Simulation summary

Q: What does PET-OMat-S (machine-learned potential) give for Mo3Al [Immm]?
A: The V/N is 15.5 A^3/atom.

Task: estimate the PBEsol result for Ti2RuMo [P4/mmm].
Answer: V/N 14.7 A^3/atom

Task: estimate the PBE+rVV10L result for AgAl4 [I4/mmm].
Answer: V/N 16.5 A^3/atom

Task: estimate the PBEsol result for zinc-blende BP [No. 216].
Answer: V/N 11.6 A^3/atom
When it is measured, the volume is 11.68 Å³/atom (diffraction).

Task: estimate the PBE+D3 result for As1 Ga1 (at a pressure of 0.5 GPa).
Answer: V/N 23.0 A^3/atom
Experiment gives As1 Ga1 (F-43m) at ambient pressure a volume of 22.59 Å³/atom (diffraction).

Task: estimate the LDA result for C1 N1 Na1 O1 [No. 160].
Answer: V/N 12.9 A^3/atom
Measurements on it find a volume of 13.93 Å³/atom (diffraction).

Q: What does PBE give for cubic BaF2 [Fm-3m] (at 5 GPa)?
A: The V/N is 19.4 A^3/atom.
In the lab, BaF2 (Fm-3m) at ambient pressure shows a volume of 19.86 Å³/atom (diffraction).

Task: estimate the PBEsol result for CuPt-ordered InP0.5As0.5.
Answer: V/N 26.8 A^3/atom

Q: What does PBEsol give for C1 Hf2 O1 [No. 160]?
A: The V/N is 15.0 A^3/atom.

Task: estimate the PBEsol result for BaMg2Sb2 [P-3m1].
Answer: V/N 31.6 A^3/atom
In the lab, BaMg2Sb2 (P-3m1) shows a volume of 31.92 Å³/atom (diffraction).

Task: estimate the PBEsol result for Ba1 Mg2 [No. 194].
Answer: V/N 32.4 A^3/atom
In experiments on it, the volume is 34.04 Å³/atom (293 K, diffraction).

Task: estimate the PBE result for Au1 Ge1 La1 [No. 186].
Answer: V/N 24.1 A^3/atom
When it is measured, the volume is 23.45 Å³/atom (diffraction).

Q: What does LDA give for Pd?
A: The V/N is 14.2 A^3/atom.
Measurements on it find a volume of 14.71 Å³/atom (diffraction).

Task: estimate the PET-OMat-S (machine-learned potential) result for hexagonal Li3P (biaxial ε_∥ = -2%, (0001) plane).
Answer: V/N 14.0 A^3/atom
Measurements on unstrained Li3P (P63/mmc) find a volume of 14.63 Å³/atom (167 K, diffraction).

Task: estimate the vdW-DF-C09 result for In1 P1 (biaxial ε_∥ = -0.75%, (001) plane).
Answer: V/N 25.8 A^3/atom
As measured, unstrained In1 P1 (F-43m) has a volume of 25.41 Å³/atom (diffraction).

Q: What does PBEsol give for rock-salt KBr?
A: The V/N is 34.8 A^3/atom.
When it is measured, the volume is 35.69 Å³/atom (diffraction).

Q: What does PBEsol give for Cu3 Se4 V1 [No. 217]?
A: The V/N is 16.7 A^3/atom.

Task: estimate the PBEsol result for ordered Mg0.25Cd0.75Te [No. 215].
Answer: V/N 34.0 A^3/atom

Q: What does r2SCAN give for Ga1 In2 P1 Sb2 [No. 119]?
A: The V/N is 29.8 A^3/atom.

Task: estimate the PET-OMAD-S (machine-learned potential) result for α-Mg3Bi2 [P-3m1].
Answer: V/N 27.6 A^3/atom

Task: estimate the SevenNet-0 (machine-learned potential) result for Se1 V1 [No. 194] (remark: not the ground state).
Answer: V/N 17.7 A^3/atom
In experiments on it, the volume is 16.59 Å³/atom (diffraction).

Q: What does PBEsol+D3(BJ) give for zinc-blende AlAs [F-43m]?
A: The V/N is 22.7 A^3/atom.
In the lab, it shows a volume of 22.67 Å³/atom (diffraction).

Task: estimate the PBE result for rock-salt ScAs [Fm-3m].
Answer: V/N 20.6 A^3/atom
Experiment gives ScAs (Fm-3m) a volume of 20.39 Å³/atom (diffraction).

Q: What does PBEsol give for Ta1 Ti1 W2 [No. 123]?
A: The V/N is 16.0 A^3/atom.

Task: estimate the PBE result for rock-salt RbBr (at a pressure of 1.5 GPa).
Answer: V/N 39.1 A^3/atom
In the lab, RbBr (Fm-3m) at ambient pressure shows a volume of 40.65 Å³/atom (diffraction).

Q: What does PBEsol give for Sb2 Ta1 [No. 140]?
A: The V/N is 21.5 A^3/atom.

Task: estimate the PBE result for hcp Lu (at a pressure of 1 GPa).
Answer: V/N 28.5 A^3/atom
As measured, Lu (P63/mmc) at ambient pressure has a volume of 29.69 Å³/atom (diffraction).

Q: What does MACE-MPA-0 (machine-learned potential) give for zinc-blende ZnS [No. 216]?
A: The V/N is 20.2 A^3/atom.
Measurements on ZnS (F-43m) find a volume of 20.51 Å³/atom (diffraction).

Task: estimate the PBEsol result for Be1 S2 Zn1 [No. 115].
Answer: V/N 16.5 A^3/atom

Task: estimate the r2SCAN result for rock-salt MgSe [Fm-3m] (-1.5% uniaxial strain along [110]).
Answer: V/N 20.2 A^3/atom

Task: estimate the PET-OMAD-S (machine-learned potential) result for ordered Ge0.25Si0.75 [No. 115].
Answer: V/N 20.6 A^3/atom

Q: What does PET-MAD-S 1.6 (machine-learned potential) give for TiRuAgAl [I-4m2]?
A: The V/N is 15.1 A^3/atom.